Computed values

Within SevenNet-0 (machine-learned potential), AgF6GeTl in P312, No. 149 (under biaxial strain of -4.5% in the (0001) plane) is found to have a volume of 18.5 Å³ per atom.
NbO-type tungsten mononitride (under biaxial strain of +1% in the (001) plane) was studied in OFR2, where its volume equals 11.7 Å³ per atom. Experimentally, unstrained WN (P-6m2) has a volume of 10.23 Å³/atom (diffraction).
Within BEEF-vdW, AlAsNi5 in P4/mmm, No. 123 is found to have a volume of 12.4 Å³ per atom.
Within DFT (PBEsol), C3Si2Zr in Imm2, No. 44 (-3% [010] uniaxial strain) is found to have a volume of 11.9 Å³ per atom.
Within LAK, B3 beryllium selenide (under biaxial strain of -2.4% in the (111) plane) is found to have a volume of 16.9 Å³ per atom.
NiCu4 in I4/m was studied in EAM (force field), where its volume equals 11.8 Å³ per atom.
monoclinic wolframite-type copper(II) tungstate (under biaxial strain of +1% in the (010) plane) was studied in PET-OMat-S (machine-learned potential) (remark: not the ground state), where its volume equals 11.6 Å³ per atom. Experiment gives unstrained CuWO4 (P-1) a volume of 11.02 Å³/atom (diffraction).
ordered In0.25Al0.75P0.5Sb0.5 in Cm, No. 8 was studied in r2SCAN meta-GGA, where its volume equals 25.8 Å³ per atom.
Within DFT (PBEsol), M-YTaO4 in C2/c (+3% uniaxial strain along [100]) is found to have a volume of 12.2 Å³ per atom. Experiment gives unstrained YTaO4 (P2/c) a volume of 12.22 Å³/atom (diffraction).
Within r2SCAN meta-GGA, GaLuNa2S4 in I-4, No. 82 is found to have a volume of 25.8 Å³ per atom.
Within r2SCAN+rVV10, Al3CoTa2 in R-3m, No. 166 (at a pressure of 10 GPa) is found to have a volume of 13.8 Å³ per atom.
Mo5Sn in Cmmm, No. 65 was studied in r2SCAN+D3(BJ), where its volume equals 16.1 Å³ per atom.
Within DFT (PBEsol), Cl4InK2Rb in P2/m, No. 10 is found to have a volume of 31.7 Å³ per atom.
Within MACE-MPA-0 (machine-learned potential), SnSb2O6 in C2/c is found to have a volume of 13.6 Å³ per atom.
CdPdPt in C2/m, No. 12 was studied in DFT (PBEsol), where its volume equals 15.9 Å³ per atom.
lutetium orthoniobate in P2/c, No. 13 was studied in DFT (PBEsol), where its volume equals 11.6 Å³ per atom.